Simulation summary

Within r²SCAN, AlZr3Ge2Se3 (space group Pmmn) is found to have a cell volume per atom of 19.3 Å³ per atom.

V2Mo2O11 (space group P2_1/m) was studied in r2SCAN+rVV10, where its cell volume per atom equals 12.2 Å³ per atom.

As measured, GaF3 (R-3c) has a volume of 11.77 Å³/atom (293 K, diffraction). Within r2SCAN+D4, gallium fluoride (space group P6_3/mmc) is found to have a cell volume per atom of 14.6 Å³ per atom.

Within r2SCAN+rVV10, Ag2GaCrSe4 (space group C2) is found to have a cell volume per atom of 24.1 Å³ per atom.

Within HSE06, BTe (space group C2/m) is found to have a cell volume per atom of 23.5 Å³ per atom.

Within HSE06, Be2SiC2 (space group P42/nmc) is found to have a cell volume per atom of 8.1 Å³ per atom.

Within r²SCAN, YAl13N14 (space group C222) is found to have a cell volume per atom of 10.9 Å³ per atom.

magnesium bismuthate (space group Pbcn) was studied in r²SCAN, where its cell volume per atom equals 12.5 Å³ per atom.